Simulation summary

crystal	space group	case	observed	theory	remark	top zone-centre optical mode [cm⁻¹]
ZnHgS2	P-4m2, No. 115	+0.75% uniaxial strain parallel to [100]	-	Stillinger-Weber (force field)	without LO-TO splitting	441
WSeTe	P-3m1, No. 164	(0001)-plane biaxial strain: +2%, cell clamped out of plane	-	SevenNet-0+D3(BJ) (machine-learned potential)	without LO-TO splitting	235
Ni2GeSi	Pm	-	-	PET-OMat-S (machine-learned potential)	without LO-TO splitting	391
SrAl2HfO6	R32, No. 155	-	-	DFT (PBEsol)	without LO-TO splitting	781
CuAuSn6Bi2	C2, No. 5	-	-	MACE-MPA-0 (machine-learned potential)	without LO-TO splitting	129
PtS2	P-3m1	+1% biaxial strain in the (0001) plane	PtS2 (P-3m1): highest zone-centre phonon = 343 cm⁻¹ (film, Raman)	DFT (LDA)	without LO-TO splitting	350
Pt2ZnSn	F-43m, No. 216	under 12 GPa	-	PET-OMAD-S (machine-learned potential)	without LO-TO splitting	189
GeSi4C5	P3m1, No. 156	-	-	GFN1-xTB (tight binding)	without LO-TO splitting	772
Si2GeN4	P2_1/m, No. 11	-2% uniaxial strain parallel to [010]	-	GFN1-xTB (tight binding)	without LO-TO splitting	865
GeTiO4	Cmmm, No. 65	at the lattice parameters of GeSiO4	-	DFT (PBEsol)	without LO-TO splitting	988
Ba3SrTi2O8	Amm2, No. 38	-	-	MACE-MPA-0 (machine-learned potential)	without LO-TO splitting	704
TaNbP2	Imm2	-	-	MACE-MPA-0+D3(BJ) (machine-learned potential)	without LO-TO splitting	336